Simulation summary

CsO8Se2Y in P-3, #147; r²SCAN; V/N 19 Å³ per atom
I6Mn2Pd in P-31m, #162; r2SCAN+U+rVV10; V/N 33 Å³ per atom
CuNiPd2 in R-3m, #166; r²SCAN; V/N 13 Å³ per atom
NpSn2S4 in Cmmm; r2SCAN+rVV10; V/N 27 Å³ per atom
Ag2MgY8 in C2/m, #12; r²SCAN; V/N 29 Å³ per atom
BaCr2O8Sc in P-3m1, #164; r2SCAN+U; V/N 16 Å³ per atom
Al4MgRu in Pmma, #51; r²SCAN; V/N 16 Å³ per atom
HfTi2Ni4As4 in Pm; r²SCAN; V/N 15 Å³ per atom
Au4Mg5Zn4 in I4/m, #87; r²SCAN; V/N 18 Å³ per atom
AgPd2Sn8 in C2/m, #12; r²SCAN; V/N 24 Å³ per atom
Au2SbZn2 in I4/mmm, #139; r²SCAN; V/N 19 Å³ per atom
KNbO(P2O7) in P21/c; r²SCAN; V/N 15 Å³ per atom [experiment: volume 14.96 Å³/atom (diffraction)]
LaPt2In in R-3m; r²SCAN; V/N 22 Å³ per atom
Br8Mn3V in R-3m, #166; r2SCAN+U+rVV10; V/N 27 Å³ per atom
GaMg4Y5 in P4/mmm, #123; r²SCAN; V/N 27 Å³ per atom
Sr2NiCuGa2 in Ibam; r²SCAN; V/N 23 Å³ per atom
Mg4AuSn in R-3m; r²SCAN; V/N 24 Å³ per atom
C2H6AuO2PS2 in P-1, #2; r2SCAN+rVV10; V/N 13 Å³ per atom [experiment: volume 13.46 Å³/atom (193 K, diffraction)]
copper germanate in P-1, #2; r2SCAN+U; V/N 11 Å³ per atom [experiment: CuGeO3 (Pmma): volume 11.98 Å³/atom (diffraction)]
K2Ag3Br8 in C2/m; r2SCAN+rVV10; V/N 32 Å³ per atom
AcBa5S6 in C2/m, #12; r2SCAN+rVV10; V/N 32 Å³ per atom
Y6RuIn2 in Pmm2; r²SCAN; V/N 28 Å³ per atom
P2Se in Cm, #8; r2SCAN+rVV10; V/N 25 Å³ per atom
Fr2I6InRb in Fm-3m, #225; r2SCAN+rVV10; V/N 49 Å³ per atom
Ir4Nb5Pt in P4/mmm, #123; r²SCAN; V/N 16 Å³ per atom
Cu6F11MgO in P1, #1; r²SCAN; V/N 12 Å³ per atom
Bi3I2O4Tl in Amm2, #38; r²SCAN; V/N 23 Å³ per atom
La6PtS5 in C2/m; r2SCAN+rVV10; V/N 26 Å³ per atom
La2CoGaSb in P4/mmm; r2SCAN+rVV10; V/N 25 Å³ per atom
La3Ni2Si3 in Cmcm, #63; r²SCAN; V/N 21 Å³ per atom
KSb2TlZn2 in P-3m1, #164; r2SCAN+rVV10; V/N 30 Å³ per atom
Fe2PtGa in P4/mmm; r²SCAN; V/N 13 Å³ per atom